Task: estimate the DFT (r2SCAN) result for CdSiP2 in I-42d (at 0.5 GPa).
Answer: calculated band gap 1.60 eV
In experiments on CdSiP2 (chalcopyrite, I-42d) at ambient pressure, the band gap is 2.2 eV (0 K).

Task: estimate the HISS result for LaAg2GeSi in I4mm.
Answer: calculated band gap 0.00 eV

Q: What does hybrid DFT (HSE06) give for RuB2 (ruthenium diboride) in Pmmn (+1.5% shear, axes [001] and [100])?
A: The calculated band gap is 0.00 eV.
As measured, unstrained RuB2 (Pmmn) has a band gap of 0 eV (a metal, no gap).

Task: estimate the SCAN result for Zr2InN in R-3m (using the Ti2InN cell parameters).
Answer: calculated band gap 0.00 eV